{"compound": "Ni2HgSi", "space_group": "P4/mmm", "system": "at 4 GPa", "method": "PET-OMat-S (machine-learned potential)", "average volume per atom [Å^3/atom]": 13.1}
{"compound": "MoN", "space_group": "P63/mmc", "method": "GGA-PBE", "average volume per atom [Å^3/atom]": 10.1, "experimental value": "MoN (P63mc): volume = 10.01 Å³/atom (diffraction)"}
{"compound": "K10N3Br", "space_group": "P-6m2", "method": "PW91", "average volume per atom [Å^3/atom]": 36.2}
{"compound": "Ir3Cr", "space_group": "Pm-3m", "method": "GGA-PBE", "average volume per atom [Å^3/atom]": 13.9}
{"compound": "CdSiN2", "space_group": "R3m", "method": "PBE+D3(BJ)", "average volume per atom [Å^3/atom]": 12.2}
{"compound": "LiH2OCl", "space_group": "Cmcm", "system": "+0.75% biaxial strain in the (100) plane", "method": "PET-OMat-S (machine-learned potential)", "average volume per atom [Å^3/atom]": 11.4, "experimental value": "unstrained LiH2OCl (Cmcm): volume = 11.10 Å³/atom (diffraction)"}
{"compound": "TaTiSi4", "space_group": "Amm2", "method": "SevenNet-l3i5 (machine-learned potential)", "average volume per atom [Å^3/atom]": 14.8}
{"compound": "Ba2F3Cl", "space_group": "R3m", "method": "GGA-PBEsol", "average volume per atom [Å^3/atom]": 23.5}
{"compound": "ordered SnS1.5Se0.5", "space_group": "P3m1", "method": "PBE+D3(BJ)", "average volume per atom [Å^3/atom]": 23.3}
{"compound": "α-Bi", "method": "PET-OMAD-S (machine-learned potential)", "average volume per atom [Å^3/atom]": 34.4, "experimental value": "volume = 35.38 Å³/atom (diffraction)"}
{"compound": "ZnSnCd2O4", "space_group": "Pm", "method": "MACE-MPA-0+D3(BJ) (machine-learned potential)", "average volume per atom [Å^3/atom]": 15.0}
{"compound": "ordered Ta0.25Nb0.75S2", "space_group": "P-6m2", "method": "optB88-vdW", "average volume per atom [Å^3/atom]": 20.0}
{"compound": "Ga2S2Te", "space_group": "I41md", "system": "+0.8% biaxial strain in the (001) plane", "method": "GGA-PBEsol", "average volume per atom [Å^3/atom]": 25.4}
{"compound": "GeScInSe4", "space_group": "I-4m2", "method": "PET-OMat-S (machine-learned potential)", "average volume per atom [Å^3/atom]": 24.8}
{"compound": "SiO2", "space_group": "Fd-3m", "method": "SevenNet-l3i5 (machine-learned potential)", "average volume per atom [Å^3/atom]": 17.3, "experimental value": "volume = 15.04 Å³/atom (diffraction)"}
{"compound": "GaTlCaN2", "space_group": "Cm", "method": "GGA-PBEsol", "average volume per atom [Å^3/atom]": 14.7}
{"compound": "MnCoFe6", "space_group": "Pmm2", "system": "at 12 GPa", "method": "GGA-PBE", "average volume per atom [Å^3/atom]": 9.8}
{"compound": "Cu4In", "space_group": "P-6m2", "method": "PET-OMat-S (machine-learned potential)", "average volume per atom [Å^3/atom]": 14.4}
{"compound": "fluorite-type Al2Cu", "space_group": "Fm-3m", "system": "+1% biaxial strain in the (111) plane", "method": "LDA", "average volume per atom [Å^3/atom]": 15.4, "experimental value": "unstrained Al2Cu (I4/mcm): volume = 14.96 Å³/atom (diffraction)"}
{"compound": "ReMoS4", "space_group": "P-6m2", "system": "at 4 GPa", "method": "PBE+D3(BJ)", "average volume per atom [Å^3/atom]": 16.0}
{"compound": "rock-salt SnSb", "space_group": "Fm-3m", "method": "GGA-PBEsol", "average volume per atom [Å^3/atom]": 28.2, "experimental value": "volume = 28.79 Å³/atom (diffraction)"}
{"compound": "CdZn4Te5", "space_group": "I-4m2", "system": "+0.5% uniaxial strain along [001]", "method": "PET-OMAD-S (machine-learned potential)", "average volume per atom [Å^3/atom]": 29.2}
{"compound": "InAl5N6", "space_group": "P31m", "system": "+3% biaxial strain in the (0001) plane", "method": "r2SCAN+D3(BJ)-ATM", "average volume per atom [Å^3/atom]": 11.5}
{"compound": "YLa3O6", "space_group": "P3m1", "system": "-0.5% biaxial strain in the (0001) plane", "method": "GGA-PBE", "average volume per atom [Å^3/atom]": 15.9}